Simulation summary

Q: What does r²SCAN+D4 give for SrZnO2 (P3_121) (remark: without LO-TO splitting)?
A: The highest phonon wavenumber at q = 0 (without LO–TO splitting) is 648 1/cm.

Q: What does PET-OMat-S (machine-learned potential) give for CoAl3 (P6_3/mmc) (remark: without LO-TO splitting)?
A: The highest phonon wavenumber at q = 0 (without LO–TO splitting) is 385 1/cm.

Q: What does DFT (PBEsol) give for Hg2Zn2STe2Se (Pm) (remark: without LO-TO splitting)?
A: The highest phonon wavenumber at q = 0 (without LO–TO splitting) is 277 1/cm.

Task: estimate the optB88-vdW result for rock salt HfN (+5.4% shear strain between [110] and [001]) (remark: without LO-TO splitting).
Answer: highest phonon wavenumber at q = 0 (without LO–TO splitting) 489 1/cm

Q: What does DFT (PBEsol) give for NaCl-type CrC (-0.8% biaxial strain in the (110) plane) (remark: without LO-TO splitting)?
A: The highest phonon wavenumber at q = 0 (without LO–TO splitting) is 510 1/cm.

Q: What does DFT (PBEsol) give for LiScNiSi (F-43m) (remark: without LO-TO splitting)?
A: The highest phonon wavenumber at q = 0 (without LO–TO splitting) is 465 1/cm.

Experimentally, CdS (F-43m) has a highest zone-centre phonon of 246 cm⁻¹ (film, 4.1 nm, 100 K, in situ resonant Raman).
Task: estimate the r2SCAN meta-GGA result for CdS (P4_2/mnm) (-2.4% uniaxial strain along [110]) (remark: without LO-TO splitting).
Answer: highest phonon wavenumber at q = 0 (without LO–TO splitting) 315 1/cm

Task: estimate the DFT (PBEsol) result for VPd2Au (P4/mmm) (-0.75% uniaxial strain along [100]) (remark: without LO-TO splitting).
Answer: highest phonon wavenumber at q = 0 (without LO–TO splitting) 283 1/cm

Task: estimate the PET-OMat-S (machine-learned potential) result for BaSnV2O8 (P-3m1) (remark: without LO-TO splitting).
Answer: highest phonon wavenumber at q = 0 (without LO–TO splitting) 936 1/cm

Task: estimate the HSE06 hybrid DFT result for CuAuAg4 (C2/m) (remark: without LO-TO splitting).
Answer: highest phonon wavenumber at q = 0 (without LO–TO splitting) 170 1/cm

Q: What does r²SCAN+rVV10 give for WMo3Te8 (Imm2) (+3% biaxial strain in the (010) plane) (remark: without LO-TO splitting)?
A: The highest phonon wavenumber at q = 0 (without LO–TO splitting) is 285 1/cm.

Task: estimate the r2SCAN meta-GGA result for CsKScBiS4 (P2/m) (remark: without LO-TO splitting).
Answer: highest phonon wavenumber at q = 0 (without LO–TO splitting) 280 1/cm

Task: estimate the rVV10 result for Ca2CdIBr5 (Cm) (+1.2% uniaxial strain along [010]) (remark: without LO-TO splitting).
Answer: highest phonon wavenumber at q = 0 (without LO–TO splitting) 226 1/cm

Task: estimate the DFT (PBEsol) result for MgZr2Rh3 (P4/mmm) (remark: without LO-TO splitting).
Answer: highest phonon wavenumber at q = 0 (without LO–TO splitting) 324 1/cm

Task: estimate the DFT (PBEsol) result for Ti4Ta4SiGe3 (Amm2) (+2.4% biaxial strain in the (100) plane, other dimensions held) (remark: without LO-TO splitting).
Answer: highest phonon wavenumber at q = 0 (without LO–TO splitting) 336 1/cm

Q: What does HSE06 hybrid DFT give for BaSrPdAg (Amm2) (+1% biaxial strain in the (001) plane) (remark: without LO-TO splitting)?
A: The highest phonon wavenumber at q = 0 (without LO–TO splitting) is 120 1/cm.

Q: What does DFT (PBEsol) give for Ge2ZrTiO8 (Cmm2) (remark: without LO-TO splitting)?
A: The highest phonon wavenumber at q = 0 (without LO–TO splitting) is 798 1/cm.

Q: What does r2SCAN meta-GGA give for In2PbBr2I2 (C2/m) (+2.4% biaxial strain in the (100) plane, other dimensions held) (remark: without LO-TO splitting)?
A: The highest phonon wavenumber at q = 0 (without LO–TO splitting) is 110 1/cm.

Q: What does r2SCAN meta-GGA give for CaPb2SnTe4 (P4/mmm) (on the lattice of SrPb2SnTe4) (remark: without LO-TO splitting)?
A: The highest phonon wavenumber at q = 0 (without LO–TO splitting) is 136 1/cm.

Q: What does PET-OMat-S (machine-learned potential) give for CrB-type YSi (Cmcm) (remark: without LO-TO splitting)?
A: The highest phonon wavenumber at q = 0 (without LO–TO splitting) is 334 1/cm.

Experimentally, unstrained AgCl (Fm-3m) has a highest zone-centre phonon of 119 cm⁻¹ (25 K, far-infrared reflection).
Q: What does r2SCAN meta-GGA give for rock salt AgCl (Fm-3m) (+1.6% uniaxial strain along [111], other dimensions held) (remark: without LO-TO splitting)?
A: The highest phonon wavenumber at q = 0 (without LO–TO splitting) is 111 1/cm.

Task: estimate the HSE06 hybrid DFT result for TiPdAu (I4mm) (-1.5% biaxial strain in the (110) plane, other dimensions held) (remark: without LO-TO splitting).
Answer: highest phonon wavenumber at q = 0 (without LO–TO splitting) 233 1/cm

Q: What does DFT (PBEsol) give for YCo2NiB (P4/mmm) (on the lattice of YRh2NiB) (remark: without LO-TO splitting)?
A: The highest phonon wavenumber at q = 0 (without LO–TO splitting) is 590 1/cm.

Task: estimate the DFT (PBEsol) result for BaLiIn3 (I-4m2) (remark: without LO-TO splitting).
Answer: highest phonon wavenumber at q = 0 (without LO–TO splitting) 280 1/cm

Task: estimate the PET-OMat-S+D3(BJ) (machine-learned potential) result for Ba3Mg2Cu2As4 (P-3m1) (remark: without LO-TO splitting).
Answer: highest phonon wavenumber at q = 0 (without LO–TO splitting) 288 1/cm

Task: estimate the PET-MAD-S 1.6 (machine-learned potential) result for Pb3S2Se (P-3m1) (remark: without LO-TO splitting).
Answer: highest phonon wavenumber at q = 0 (without LO–TO splitting) 224 1/cm

Q: What does r2SCAN meta-GGA give for InB4NAs4 (R3m) (remark: without LO-TO splitting)?
A: The highest phonon wavenumber at q = 0 (without LO–TO splitting) is 945 1/cm.

Q: What does DFT (PBEsol) give for ScIrCu6 (Fm-3m) (remark: without LO-TO splitting)?
A: The highest phonon wavenumber at q = 0 (without LO–TO splitting) is 276 1/cm.

Task: estimate the DFT (PBEsol) result for HfNb3V2N6 (P3m1) (remark: without LO-TO splitting).
Answer: highest phonon wavenumber at q = 0 (without LO–TO splitting) 678 1/cm

Q: What does DFT (PBEsol) give for Pb2Zn3Se3Te2 (R3m) (on the lattice of Cd2Zn3Se3Te2) (remark: without LO-TO splitting)?
A: The highest phonon wavenumber at q = 0 (without LO–TO splitting) is 249 1/cm.

Task: estimate the DFT (PBEsol) result for InGaAl2Sb4 (P-4m2) (at 2 GPa) (remark: without LO-TO splitting).
Answer: highest phonon wavenumber at q = 0 (without LO–TO splitting) 335 1/cm

Q: What does DFT (PBEsol) give for SrPtSn (P4/nmm) (remark: without LO-TO splitting)?
A: The highest phonon wavenumber at q = 0 (without LO–TO splitting) is 153 1/cm.